DFT results

We ran r²SCAN on TiRuAl2 [F-43m, #216] (+2.25% biaxial strain in the (111) plane) and found that its calculated band-gap energy is 0.4 eV. When CdBe4S2Se3 [I-4m2, #119] is calculated with HSE06, the calculated band-gap energy is 3.0 eV. When CuH3NBr [P21, #4] is calculated with HSE06, the calculated band-gap energy is 2.9 eV. We ran DD-r2SCANH on thorium oxide difluoride [Pmmn, #59] and found that its calculated band-gap energy is 7.6 eV. When TiNi3SiGe [P-6m2, #187] (at 6 GPa) is calculated with PBEsol+SOC, the calculated band-gap energy is 0.0 eV. We ran LDA on PdS2F6 [P-1, #2] and found that its calculated band-gap energy is 1.7 eV. We ran r²SCAN on In2Zr2Se3S3 [Pm, #6] (+1% biaxial strain in the (001) plane) and found that its calculated band-gap energy is 0.0 eV. When TiSiP [P4/nmm, #129] is calculated with OFR2, the calculated band-gap energy is 0.0 eV. We ran r²SCAN on AlGaN2 [P3m1] (-1.2% uniaxial strain along [11-20]) and found that its calculated band-gap energy is 2.9 eV. When H4Hg2N2BrCl [Pmm2, #25] (+2.4% biaxial strain in the (001) plane) is calculated with HSE06, the calculated band-gap energy is 3.4 eV. We ran HSE06+D3(BJ) on HgGaSSe [P63mc, #186] (on the lattice of InGaSSe) and found that its calculated band-gap energy is 0.0 eV. When ordered BeCl1.5I0.5 [Cm, #8] is calculated with HSE06+D3, the calculated band-gap energy is 6.6 eV. We ran PBEsol on orthorhombic barium metasilicate and found that its calculated band-gap energy is 4.7 eV. We ran HSE06 on LiNbO3 [P4mm] and found that its calculated band-gap energy is 3.5 eV. In the lab, LiNbO3 (R3c) shows an optical gap of 3.81 eV (optical absorption). When ordered Mg0.75Zn0.25O [Cmmm, #65] is calculated with N12-SX, the calculated band-gap energy is 5.4 eV. We ran HSE06 on InBSbAs [Pmm2] and found that its calculated band-gap energy is 0.0 eV. We ran evGW0@r2SCAN on Cs5CoSeO2 [P4/mmm] and found that its calculated band-gap energy is 0.7 eV. We ran HSE06 on La3Y3P2As4 [C2, #5] (+3% uniaxial strain along [010]) and found that its calculated band-gap energy is 0.0 eV. When CCl2F3I [Cmce, #64] (+1.2% uniaxial strain along [001]) is calculated with rev-vdW-DF2, the calculated band-gap energy is 2.0 eV. When SbSe2 [C2/m] (started as C2/m) is calculated with HSE06+D3(BJ), the calculated band-gap energy is 1.2 eV. We ran PBEsol on Ba2RuFeO6 [Fm-3m, #225] (+1.5% uniaxial strain along [111], other dimensions held) and found that its calculated band-gap energy is 0.0 eV. We ran DD-RSH-CAM on C6H12O2 [P-1, #2] and found that its calculated band-gap energy is 10.7 eV. We ran r²SCAN on In2Ge2S7 [Fd-3m, #227] (at 2 GPa) and found that its calculated band-gap energy is 0.0 eV. When SrPdIn3Ga [Cm, #8] is calculated with r2SCAN+rVV10, the calculated band-gap energy is 0.0 eV.